Task: estimate the HSE03 result for CaLaRu₄Ge₄ (space group P4/mmm).
Answer: cell volume per atom 18.4 Å³ per atom

Q: What does rev-vdW-DF2 give for MoReS₃Se (space group P3m1) (at p = 6 GPa)?
A: The cell volume per atom is 16.8 Å³ per atom.

Q: What does GGA-PBEsol give for Pd6SbTe2 (space group I4mm) (-1% biaxial strain in the (001) plane)?
A: The cell volume per atom is 18.5 Å³ per atom.

Q: What does GGA-PBEsol give for CuSbN2 (space group I-42d)?
A: The cell volume per atom is 13.2 Å³ per atom.

Task: estimate the HSE06+D3 result for Ge10H16O5 (space group P1) (at 2 GPa).
Answer: cell volume per atom 12.9 Å³ per atom

Task: estimate the vdW-DF2 result for SrNi₃B (space group Imma).
Answer: cell volume per atom 16.1 Å³ per atom

Q: What does GGA-PBEsol give for Nb₂RuPt₃Si₄ (space group P4̄m2) (at p = 15 GPa)?
A: The cell volume per atom is 14.4 Å³ per atom.

Task: estimate the PET-MAD-S 1.6 (machine-learned potential) result for Rb₂PtF₅ (space group P4/mmm).
Answer: cell volume per atom 19.6 Å³ per atom

Task: estimate the MACE-MPA-0 (machine-learned potential) result for Al₃SiCP₂N (space group Pm) (Pm-ordered, unlike-pair fraction 62%).
Answer: cell volume per atom 14.7 Å³ per atom

Task: estimate the PET-OMAD-S (machine-learned potential) result for Pb₃CdS₂Se₂ (space group R3m) (-1.5% equibiaxial strain in (112̄0)).
Answer: cell volume per atom 25.1 Å³ per atom

Task: estimate the HSE result for BaAg₂AlSe₄ (space group I4̄2m).
Answer: cell volume per atom 26.1 Å³ per atom

Q: What does GGA-PBEsol give for Rb₂LiRhF₆ (space group Fm3̄m)?
A: The cell volume per atom is 13.8 Å³ per atom.

Q: What does r2SCAN-L give for SrGeF₆ (space group Fm3̄m)?
A: The cell volume per atom is 18.7 Å³ per atom.

Task: estimate the HSE06+D3(BJ) result for C₂₆H₁₀F₄S₄ (space group P2₁/c) (at p = 0.5 GPa).
Answer: cell volume per atom 10.9 Å³ per atom
When C26H10F4S4 (P21/c) at ambient pressure is measured, the volume is 11.46 Å³/atom (113 K, diffraction).

Task: estimate the PET-OMat-S (machine-learned potential) result for Ca₄Zr₃O₁₀ (space group I4/mmm).
Answer: cell volume per atom 14.3 Å³ per atom

Q: What does r²SCAN give for Ba₃ZnO₄ (space group Amm2)?
A: The cell volume per atom is 21.9 Å³ per atom.

Q: What does GGA-PBEsol give for Zn₃InFeO₆ (space group R3m)?
A: The cell volume per atom is 11.5 Å³ per atom.

Q: What does PET-MAD-S 1.6 (machine-learned potential) give for La₂YO₂ (space group I4/mmm) (+2.4% uniaxial strain parallel to [100])?
A: The cell volume per atom is 28.4 Å³ per atom.

Q: What does PET-OMat-S (machine-learned potential) give for W₆AgSe₈ (space group R3̄)?
A: The cell volume per atom is 21.1 Å³ per atom.

Task: estimate the r²SCAN result for TaMoRu₃Co₃ (space group P4̄m2).
Answer: cell volume per atom 13.0 Å³ per atom

Q: What does r²SCAN give for HfZrTiRuN₄ (space group P2/m)?
A: The cell volume per atom is 10.8 Å³ per atom.

Task: estimate the rVV10 result for Xe (space group Fm3̄m).
Answer: cell volume per atom 54.4 Å³ per atom

Q: What does r2SCAN+D3(BJ) give for C₃H₃N₃S₃ (space group P1̄) (at p = 1 GPa)?
A: The cell volume per atom is 12.6 Å³ per atom.
In experiments on C3H3N3S3 (P-1) at ambient pressure, the volume is 13.54 Å³/atom (173 K, diffraction).

Q: What does PET-MAD-S 1.6 (machine-learned potential) give for SrCa₂N₂ (space group P3̄m1)?
A: The cell volume per atom is 18.5 Å³ per atom.